1. monoclinic Ti4GaSbO12 (P2/m, monoclinic): r²SCANh calculated bandgap energy 3.5 eV
2. (110)-oriented orthorhombic NH4CuF3 surface (Fdd2, orthorhombic): r²SCAN+rVV10 surface formation energy 0.4 J/m2
3. alpha-AlLiH4: r²SCAN volume 11 Å³/atom; vs observed: volume 11.47 Å³/atom (diffraction)
4. tetragonal OsTm4LaTe4 (I4/mmm, tetragonal): r²SCAN+rVV10 volume 28 Å³/atom
5. monoclinic Zr2AlSe6 (Pm, monoclinic): r²SCAN+rVV10 ρ 4.94 g/cm3, energy relative to competing phases 29 meV/atom, atomization energy per atom 4.85 eV atom⁻¹, electronic DOS g(EF) 0.03 per eV per atom
6. hexagonal AlMn3B (P6_3/mmc, hexagonal): r²SCAN E_f -0.2 eV atom⁻¹
7. trigonal ZnFe8Nb3 (P3m1, trigonal): r²SCAN ρ 8.17 g/cm3, energy relative to competing phases 19 meV/atom, atomization energy per atom 4.87 eV atom⁻¹, electronic DOS g(EF) 0.66 per eV per atom
8. Sr2Mn2ZnAs2O2 (I4/mmm): r²SCAN E_f -1.6 eV atom⁻¹